DFT results

| compound | symmetry | lab value | theory | result |
|---|---|---|---|---|
| tetragonal TmSbTe | No. 129 | - | DFT (PBE) | volume per atom 27.7 Å³/atom |
| rhombohedral In₂Se₃ (indium sesquiselenide) | No. 160 | band gap = 1.25 eV (alpha (3R), rhombohedral layered, 300 K, scanning tunnelling spectroscopy) | GW (G0W0@r2SCAN) | theoretical bandgap energy 1.51 eV |
| orthorhombic MoPO₄ | No. 63 | - | r2SCAN+U | maximum spin polarization of the current over all directions 0.0 %; maximal altermagnetic spin-splitting energy 0.00 eV; average AM spin splitting 0.000 eV; E(lowest non-altermagnetic order) − E(lowest altermagnetic order) -1.9 meV per magnetic atom |
| cubic scandium(III) hydride | - | - | DFT (PBE) | volume per atom 6.7 Å³/atom |
| triclinic V₅Al₃O₁₂ | No. 1 | - | r2SCAN+U | E_f -2.81 eV/atom |
| orthorhombic PbICl (lead chloroiodide) | No. 62 | - | HSE06 hybrid DFT | theoretical bandgap energy 3.56 eV |
| cubic SnCoMn₂ | No. 216 | saturation moment per atom = 0.745 μB (polycrystal, 5 K, SQUID) | r2SCAN meta-GGA | net spin moment 0.00 μ_B/atom |
| rhombohedral SnAg₂Li₂ | No. 166 | - | r2SCAN meta-GGA | theoretical bandgap energy 0.00 eV |